Calculated properties

GGA-PBEsol run on Cs2Pb2STe2 (C2/m, no. 12) finished: volume per atom = 42.6 Å3/atom
LDA run on Ta2FeCoNi4 (Cmmm, no. 65) (remark: doubtful: it includes the strain energy of another functional's geometry) finished: formation enthalpy = -0.29 eV atom⁻¹
r²SCAN run on VSi2 (Fddd, no. 70), (100) biaxial strain, ε_∥ = -1.5%, ε_⊥ = 0 finished: N(E) within ~0.2 eV of E_F = 0.431 states/eV per atom, energy relative to the unstrained structure = 8.715 meV atom⁻¹, average in-plane stress (tensile positive) = -7.755 GPa
N12 run on SrPbP (P4/nmm, no. 129), under 1.5 GPa finished: N(E) within ~0.2 eV of E_F = 0.248 states/eV per atom
GGA-PBEsol run on Sn2O3 (R-3, no. 148) finished: formation enthalpy = -1.53 eV atom⁻¹
TM run on Al2SnSe (I-42d, no. 122), +2% isotropic strain within the (110) plane finished: energy relative to the unstrained structure = 6.079 meV atom⁻¹, average in-plane stress (tensile positive) = 1.985 GPa
LDA run on TaNi (P4/mmm, no. 123) (remark: without LO-TO splitting) finished: maximum zone-center phonon frequency (no LO-TO splitting) = 230 cm⁻¹
HSE03 run on ordered Ga0.5Al0.5N (R-3m, no. 166), under uniaxial strain of +2.4% in the [11-20] direction, other dimensions fixed finished: calculated bandgap = 3.06 eV
PET-MAD-S 1.6 (machine-learned potential) run on Ti2MoSi (Ama2, no. 40) finished: formation enthalpy = -0.53 eV atom⁻¹
GGA-PBEsol run on Li2Sr2PBi (P-6m2) finished: calculated direct band gap = 1.002 eV
PET-MAD-S 1.6 (machine-learned potential) run on ordered Ga0.5Al0.5As0.75Sb0.25 (Amm2, no. 38) finished: volume per atom = 24.4 Å3/atom
PET-OMAD-S (machine-learned potential) run on antiperovskite La3InN (Pm-3m) finished: volume per atom = 26.5 Å3/atom [measured: volume 26.96 Å³/atom (diffraction)]